* tetragonal Ag17PdZn2Al4 (I4mm, No. 107): r2SCAN meta-GGA cell length a 5.658 Å, unit cell dimension c 24.67 Å
* monoclinic BiInS3 (Cm, No. 8): rev-vdW-DF2 calculated E_gap 1.04 eV; vs experiment: BiInS3 (Pnma): band gap 1.3 eV (film, 500 nm, optical absorption)
* tetragonal SrAuZn3(100) surface (I4mm, No. 107), 4.3 Å thick film: HSE06 hybrid DFT (remark: doubtful) electronic density of states near the Fermi level (within about 0.2 eV) 0.294 states/eV per atom
* tetragonal CuAl2Ru2 (P4/m, No. 83): MS-PBEl heat of formation -0.45 eV/atom
* Rb5Cl4I (C2/m), (100) surface, 13.7 Å film: r2SCAN meta-GGA calculated E_gap 3.96 eV
* rhombohedral Ta5Ni8 (R-3m, No. 166): GGA-PBEsol lowest zone-centre optic mode frequency (negative when imaginary) 66.76 cm-1
* tetragonal Pt9AuCu2 (P4/mmm, No. 123), neutral V_Pt defect (site 2 of 4), supercell size: 48 atoms, reference: pure elements: GGA-PBEsol E_form 1.74 eV
* monoclinic Rb2Cd2SSe2(110) surface (C2/m, No. 12), 4.1 Å thick film: GGA-PBEsol VBM depth below vacuum 4.37 eV
* trigonal Ti3MoAl2 (P-3m1, No. 164): EAM (force field) elastic stiffness constant C44 24.77 GPa, Poisson's ratio (Voigt–Reuss–Hill average) 0.365, polycrystalline P-wave velocity 5.611 km/s, v_t (polycrystal) 2.586 km/s, elastic Debye temperature θ_D 332.9 K
* orthorhombic Ta2Nb4As3P3 (Imm2, No. 44), neutral V_As defect (site 1 of 3), supercell size: 48 atoms, reference: pure elements: r2SCAN meta-GGA E_form 4.10 eV
* chalcopyrite-type zinc silicon diphosphide, Hg_Zn defect, 1 of 10 replaced: r2SCAN meta-GGA ΔE_sub 1.23 eV
* monoclinic Hf2Mo3Ge4 (P2_1/c, No. 14): GGA-PBEsol heat of formation -0.46 eV/atom
* VRh3 (Pm-3m), (111) surface, 6.5 Å film: MVS calculated E_gap 0.00 eV
* rhombohedral In8P7Sb (R3m, No. 160), neutral V_In defect (site 7 of 8), 48-atom supercell: GGA-PBEsol (remark: doubtful) net μ_spin per cell 0.446 Bohr magnetons, largest single-site spin moment (m_max) 0.051 Bohr magnetons
* tetragonal Mn3Fe3Ni4(110) surface (P4/mmm, No. 123), 6.9 Å thick film: r2SCAN meta-GGA electronic density of states near the Fermi level (within about 0.2 eV) 0.777 states/eV per atom, near-E_F spin polarization -39.62 %, largest single-site spin moment (m_max) 4.073 Bohr magnetons
* Cu2SnP2 (P-3m1): optPBE-vdW (remark: doubtful: it includes the strain energy of another functional's geometry) heat of formation 0.03 eV/atom